Computed values

HSE gives tetragonal YCu2Ga2 [I4/mmm] (on the lattice of YZn2Ga2) a computed VBM–CBM gap of 0.00 eV.

GGA-PBEsol gives ThSiO4 [I41/amd] a bulk modulus K of 177 GPa.

RPA@r2SCAN predicts that orthorhombic BaZnO2 [Cmcm] has a formation enthalpy of -2.32 eV/atom.

GGA-PBEsol predicts that tetragonal NbTiZnIn [P4mm] has a bulk modulus K of 133 GPa.

r²SCAN gives rhombohedral Si5GeSn4 [R3m] a wavenumber of the lowest-lying optical phonon at the Brillouin zone centre (negative if imaginary) of 41.09 1/cm.

HSE06+D3(BJ) gives trigonal Hf4ZrS9Te [P3m1] (+3% uniaxial strain along [11-20], other dimensions held) a computed VBM–CBM gap of 0.00 eV.

HSE predicts that tetragonal SnSiO4 [I-4] (+3% biaxial strain in the (001) plane) has an a of 5.475 Å, a lattice constant c of 7.655 Å, a crystallographic density D_x of 3.051 g/cc, an average nearest-neighbour interatomic distance of 1.672 Å, a shortest O–neighbor distance in the first coordination shell of 1.622 Å and a largest O–ligand distance in the first coordination shell of 1.622 Å.

HSE predicts that monoclinic ScY2AlO6 [C2/m] has a m_e* of 0.86 m0.

r²SCAN gives Sr2CuPdCl8 [Fmmm] (remark: not the ground state) an ω_max(Γ) of the simulation cell of 314.5 1/cm and a SrCuCl4–SrPdCl4 mixing energy (I4/mcm endmembers as reference) of 0.102 meV per atom.

r2SCAN+SOC predicts that Sn3N4 [Pnma] has a m_e* of 0.11 m0.

In experiments on DyIrSi3 (I4mm), the ordered moment is 8.7 μB (for Dy, average moment, incommensurate modulated structure, 161Dy Mossbauer). LDA+U predicts that tetragonal DyIrSi3 [I4mm] has a mean density of states in a window of roughly ±0.2 eV centred on E_F of 0.336 states/eV per atom, a spin polarization near the Fermi level of -18.78 % and a maximum site-projected spin moment of 4.912 μB.

MACE-MPA-0 (machine-learned potential) predicts that VRuIrGa [F-43m] (at 4.5 GPa) has a cell volume per atom of 13.5 Å3/atom.

HSE predicts that tetragonal GaAl4As5 [I-4] has a computed VBM–CBM gap of 2.09 eV.

HSE gives tetragonal Mo2IrSi3 [P4/mmm] a cell volume per atom of 13.4 Å3/atom.

HSE06+D3(BJ) gives monoclinic TiSnS2Se2 [Pm] (at 4 GPa) a computed VBM–CBM gap of 0.00 eV.

Experimentally, TiO2 (Pnma) has a = 9.459, b = 2.958, c = 4.902 Å (diffraction, on the paper's own axes). Experimentally, TiO2 (TiO2-R (ramsdellite), Pnma) at ambient pressure has a density of 3.87 g/cm³. HSE gives ramsdellite TiO2 [Pnma] (at 10 GPa) an a of 9.064 Å, a length of lattice vector b of 2.917 Å, a lattice constant c of 4.678 Å, a crystallographic density D_x of 4.290 g/cc, an average nearest-neighbour interatomic distance of 1.852 Å and a shortest Ti–neighbor distance in the first coordination shell of 1.837 Å.

Measurements on unstrained SrFeO3 (cubic perovskite, Pm-3m) find an ordered moment of 2.96 μB (single crystal, for Fe, 2 K, single-crystal neutron diffraction). SOGGA predicts that cubic perovskite SrFeO3 (+3% biaxial strain in the (110) plane) has a mean density of states in a window of roughly ±0.2 eV centred on E_F of 0.228 states/eV per atom, a spin polarization near the Fermi level of -27.19 %, a maximum site-projected spin moment of 2.818 μB, an E(ε) − E(0) of 19.96 meV per atom and an average in-plane stress (σ_xx + σ_yy)/2 (tensile > 0) of 9.595 GPa.

HSE12 gives hexagonal VFeP [P63/mmc] a wavenumber of the lowest-lying optical phonon at the Brillouin zone centre (negative if imaginary) of -117.7 1/cm.

HSE gives Ca2GaAl [Cmcm] (remark: without LO-TO splitting) a highest Γ-point phonon frequency of 310 1/cm.

PET-OMat-S (machine-learned potential) predicts that monoclinic Cu2CoIrS4 [Pm] has a v_t (polycrystal) of 2.302 km/s and a θ_D from the mean sound velocity of 297.6 K.

Measurements on RbIO3 (R3m) find an optical gap of 4.0 eV (at an unstated temperature). HSE gives RbIO3 [R3m] a computed VBM–CBM gap of 3.95 eV.

PET-OMat-S (machine-learned potential) predicts that orthorhombic Sn4SSe2Te [Cmmm] (remark: without LO-TO splitting) has a highest Γ-point phonon frequency of 149 1/cm.

rSCAN gives cubic LiYNiSi [F-43m] (on the lattice of LiYPdSi) a net spin moment of 0.00 μ_B/atom.

r²SCAN predicts that InGaAl2N4 [Amm2] (-0.5% biaxial strain in the (001) plane) has a cell volume per atom of 11.8 Å3/atom.

PBEsol+SOC predicts that tetragonal MnCo5Ni2 [I4/mmm] (on the lattice of MnCo5Pt2) has a net spin moment of 1.64 μ_B/atom.

TM gives tetragonal Rb2MgGeTe4 [I-42m] a computed smallest direct gap of 1.050 eV.

r²SCAN gives monoclinic Cu4SiGeS4Te2 [Cm] a crystallographic density D_x of 4.986 g/cc, an average nearest-neighbour interatomic distance of 2.281 Å, an a of 6.781 Å, a length of lattice vector b of 11.35 Å, a lattice constant c of 6.781 Å and a conventional-cell β of 109.6 °.

vdW-DF-cx predicts that tetragonal MnPt8 [I4/mmm] (+2.25% shear strain between [100] and [001]) has a net spin moment of 0.50 μ_B/atom.

HSEsol gives Co2GaGe2 [P-3m1] a mean density of states in a window of roughly ±0.2 eV centred on E_F of 0.226 states/eV per atom.

B1WC gives monoclinic InAuI2 [C2/m] (-1% uniaxial strain along [100]) a computed VBM–CBM gap of 1.10 eV.

r2SCAN+rVV10 gives rhombohedral Ga3AlN2P2 [R3m] a formation enthalpy of -0.41 eV/atom.

GGA-PBEsol predicts that chalcopyrite AgAlSe2 (-2% uniaxial strain along [100]) (remark: without LO-TO splitting) has a highest Γ-point phonon frequency of 354 1/cm.